First-principles data

C1 Ge5 Si2 (space group No. 25) by HSE06 hybrid DFT -> calculated bandgap 0.00 eV
C1 Rh1 V2 (space group No. 166) by HISS -> calculated bandgap 0.00 eV
Li3 O4 Ta1 (space group No. 12) by DD-PBE0 -> calculated bandgap 4.80 eV; vs measured: Li3 O4 Ta1 (alloy, Fm-3m): band gap = 4.65 eV
Ca1 O1 by HSE06 hybrid DFT -> calculated bandgap 5.26 eV; vs measured: band gap = 7.0 eV (NaCl type, approximate value)